| compound | symmetry | case | method | remark | result | experiment |
|---|---|---|---|---|---|---|
| In2PSb | R3m | at 2 GPa | DFT (PBE) | doubtful | mean density of states in a window of roughly ±0.2 eV centred on E<sub>F</sub> 0.051 states/eV per atom | - |
| AuTe2I | Pmma, orthorhombic | uniaxially strained by -1.6% along [010] | SCAN | doubtful | mean density of states in a window of roughly ±0.2 eV centred on E<sub>F</sub> 0.075 states/eV per atom | - |
| CuPt-ordered GaP<sub>0.5</sub>As<sub>0.5</sub> | R3m | - | DFT (PBEsol) | without LO-TO splitting | top zone-centre optical mode 350 cm^-1 | - |
| A15 V<sub>3</sub>Si | Pm-3n | (111) in-plane biaxial strain of -0.5% | DFT (PBEsol) | - | volume 12.5 A^3/atom | unstrained V3Si (Pm-3n): volume 13.30 Å³/atom (diffraction) |
| L1₁-ordered PtCu | - | - | PET-MAD-S 1.6 (machine-learned potential) | - | volume 13.6 A^3/atom | - |
| BaSb2Cr2O8 | R-3 | - | DFT (r2SCAN) | - | magnetic moment per atom 0.46 Bohr magnetons per atom | - |
| Mg<sub>4</sub>TiN<sub>4</sub> | P-43m | - | DFT (PBE) | without LO-TO splitting | top zone-centre optical mode 608 cm^-1 | - |
| CdMg2Sb2 | P-3m1 | - | WC | - | volume 26.3 A^3/atom | - |
| SrCu<sub>2</sub>S<sub>2</sub> | I4/mmm | - | DFT (PBEsol) | - | theoretical VBM–CBM gap 0.89 eV | - |
| WMoS2Se2 | P-6m2 | +1% biaxial strain in the (0001) plane | r2SCAN+D3(BJ) | - | volume 19.5 A^3/atom | - |
| CoPt4Pd3Si8 | Pm | +3.6% uniaxial strain along [100], other dimensions held | DFT (PBEsol) | - | mean density of states in a window of roughly ±0.4 eV centred on E<sub>F</sub> 0.263 states/eV per atom; E<sub>strained</sub> − E<sub>unstrained</sub> 15.30 meV atom⁻¹; uniaxial stress (+ tensile, − compressive) 9.171 GPa | - |
| hcp Cd | P63/mmc | -3% biaxial strain in the (0001) plane | DFT (PBEsol) | doubtful: the k-mesh, or the interpolation on it, may be too coarse | min. optical phonon freq. at Γ (imag. as negative) 41.29 cm^-1 | - |
| NbNiAl<sub>2</sub> | I-4m2 | - | revTPSS | - | mean density of states in a window of roughly ±0.2 eV centred on E<sub>F</sub> 0.851 states/eV per atom; mean Fermi speed 2.905 10⁵ m/s | - |
| Ru<sub>3</sub>Ga<sub>4</sub> | C2/m | (100) in-plane biaxial strain of +1% | DFT (PBEsol) | - | mean density of states in a window of roughly ±0.2 eV centred on E<sub>F</sub> 0.751 states/eV per atom; E<sub>strained</sub> − E<sub>unstrained</sub> 1.323 meV atom⁻¹; average in-plane stress (σ<sub>xx</sub> + σ<sub>yy</sub>)/2 (tensile > 0) 1.166 GPa | - |
| matlockite PbFCl | - | - | SCAN | - | electron effective mass 0.46 m₀ | - |
| Rb<sub>2</sub>Fe<sub>2</sub>ZnO<sub>4</sub> | C2/c | - | DFT (r2SCAN) | - | theoretical band gap on the k-point mesh, which may exceed the true gap (0 if below 0.1 eV) 0.00 eV | - |
| ZnO | - | +3% uniaxial deformation along [0001] | GW (G₀W₀@PBE) | - | theoretical smallest valence-to-conduction band gap at the same k-point 1.907 eV | unstrained ZnO (wurtzite, P63mc): band gap 3.2 eV |
| ordered Hf<sub>0.75</sub>Ti<sub>0.25</sub>O<sub>2</sub> | Pm-3m | - | r2SCAN+rVV10 | - | hole effective mass (harmonic mean over directions) 0.668 m₀ | - |
| ordered Hf<sub>0.25</sub>Zr<sub>0.75</sub>O<sub>2</sub> | P-4m2 | (001) in-plane biaxial strain of -4.5% | DFT (PBE) | - | out-of-plane strain ε<sub>⊥</sub> for the (001) orientation 2.654 % | - |
| Ca<sub>3</sub>SiSe | Imma | - | DFT (PBEsol) | - | electron effective mass 0.52 m₀ | - |
| Ge<sub>2</sub>As<sub>2</sub>Te<sub>5</sub> | P-3m1 | 0% unlike-species pairs, P-3m1 ordering | MACE-MPA-0 (machine-learned potential) | doubtful: it includes the strain energy of another functional's geometry | relative energy taking the P-3m1 atomic ordering with 29% unlike-species pairs as zero 18.56 meV atom⁻¹ | - |
| Sb<sub>2</sub>WO<sub>6</sub> | Aea2 | (010) in-plane biaxial strain of +4.5% | MACE-MPA-0 (machine-learned potential) | doubtful: it relaxed to a cell whose proportions differ from the given one's by over 8% | volume 14.9 A^3/atom | unstrained Sb2WO6 (P-1): volume 14.04 Å³/atom (295 K, diffraction) |
| BiS<sub>2</sub> | C2/m | - | DFT (PBEsol) | - | theoretical smallest valence-to-conduction band gap at the same k-point 1.201 eV | - |
| LiAlS2 | P3m1 | +1.5% biaxial strain in the (0001) plane | PET-OMat-S (machine-learned potential) | - | min. optical phonon freq. at Γ (imag. as negative) 92.01 cm^-1 | - |